Al₂Ga₃InP₆ (Cm) was studied in PET-MAD-S 1.6 (machine-learned potential), where its E_form equals -0.38 eV/atom.

Within GFN1-xTB (tight binding), neutral antisite selenium on the molybdenum sublattice (Se_Mo) (next to 3 S and 3 Se) in Mo₂S₃Se (P3m1) (24-atom supercell) (remark: doubtful: it relaxed to a cell whose proportions differ from the given one's by over 8%) is found to have a computed max. energy gap near EF of 0.238 eV and a computed electronic gap between occupied and empty levels of 0.238 eV. In the lab, Mo2S3Se (alloy, P63/mmc) shows an optical gap of 1.79 eV (1 layer, photoluminescence).

FeGa2S4 (P-3m1) was studied in LDA (VWN), where its magnetic moment per atom equals 0.52 μB per atom.

Within DFT-LDA, the (112̄0) AgAs₂Co surface (P3̄m1) (5.7-Å-thick slab) is found to have a density of states within about 0.2 eV of the Fermi energy of 0.850 states/eV per atom.

Within MACE-MPA-0 (machine-learned potential), N₅Sc₄Y (I4/m) (remark: without LO-TO splitting) is found to have a top zone-centre optical mode of 561 cm^-1.

A neutral tellurium-site vacancy (V_Te) (site 2 of 3) in a sheet of Hf₃SSe₂Te₃ (27-atom supercell) was studied in GGA-PBE (remark: doubtful), where its WF equals 4.51 eV.

A neutral O vacancy (next to 1 Si) in Zr2GeSiO8 (I-4) (24-atom cell, from the pure elements) was studied in GGA-PBE (remark: doubtful: it includes the strain energy of another functional's geometry), where its formation energy E_f equals 5.56 eV.

Within DFT-LDA, lead substituting for bismuth (Pb_Bi) (site 1 of 2) in Bi₂FeO₆Sc (R3) (1 of 6 replaced) (remark: doubtful: it includes the strain energy of another functional's geometry) is found to have a substitution energy E_sub of 0.25 eV.

Within PBE+U, Co substituting for Ru in LiRuF6 (R-3) (1 in 4) is found to have a net spin magnetisation per cell of 13 Bohr magnetons and a largest atomic spin magnetic moment of 3.156 Bohr magnetons.

A two-dimensional crystal of HSi₄ was studied in optB86b-vdW, where its ionization potential (IP) equals 4.94 eV.

Al6SbP2As3 (P31m) was studied in GFN1-xTB (tight binding), where its shear modulus (VRH average) equals 29.79 GPa, its Hill-averaged Young's modulus equals 78.27 GPa, its Γ-point frequency of the computational cell's topmost phonon branch equals 423.3 cm^-1, its isotropic Poisson ratio (VRH) equals 0.314, its Vickers hardness HV from an empirical formula equals 4.499 GPa and its longitudinal wave velocity of the polycrystalline aggregate equals 5.521 km s⁻¹.

Within PBE+D3(BJ), HfSn2S6 (R-3) is found to have a cell volume per atom of 22.5 Å^3/atom.